{"formula": "zinc-blende AlAs", "sg": "F-43m", "lab value": "band gap 2.16 eV", "xc": "GW (G₀W₀@PBE)", "computed band gap [eV]": 1.94}
{"formula": "CaCdF4", "sg": "R-3m", "case": "(11-20) surface, 5.7 Å film", "xc": "PBE+D4", "electron affinity [eV]": 3.12}
{"formula": "Br6GeZn", "sg": "R3", "xc": "PBE+D3(BJ)", "remark": "doubtful", "hole mass (harmonic mean over directions) [m_e]": 1.152}
{"formula": "BiCl4Li", "sg": "C2/m", "xc": "PBE+D3(BJ)", "volume [Å³/atom]": 25.6}
{"formula": "SnGeO4", "sg": "P-421m", "case": "(001) surface, 18.3 Å film", "xc": "HSE06", "computed smallest direct gap [eV]": 1.760}
{"formula": "Zn5SeTe4", "sg": "R3m", "xc": "PBEsol", "computed widest gap near the Fermi level [eV]": 0.681, "computed gap between filled and empty levels [eV]": 0.681}
{"formula": "CSi3", "sg": "R3m", "case": "(11-20) surface, 3.4 Å film", "xc": "PET-OMat-S (machine-learned potential)", "surface energy [J/m2]": 0.73}
{"formula": "La3Sn7", "sg": "Cmmm", "case": "(100) surface, 9.1 Å film", "xc": "PW91", "remark": "doubtful", "density of states within about 0.2 eV of the Fermi level [states/eV per atom]": 0.484}